crystal, symmetry, method, theoretical band gap [eV], experiment
Al₂GeTe, I4̄2d, DD-RSH-CAM with spin-orbit coupling, 1.50, -
Ga₄SnO₈, C2/m, r2SCANh, 3.91, -
Gd₂ReO₅, P4/n, HSE, 2.05, -
Na₆TeO₆, P2₁/c, r²SCAN, 2.53, -
breathing pyrochlore LiInCr₄S₈, -, HSE, 1.66, -
Zn3BeS4, R3m, DD-r2SCANH with spin-orbit coupling, 4.42, -
delafossite AgScO2, R-3m, HSE, 3.54, "optical gap = 3.8 eV (powder, diffuse reflectance)"
CaSeO3, Pnma, HSE, 5.65, -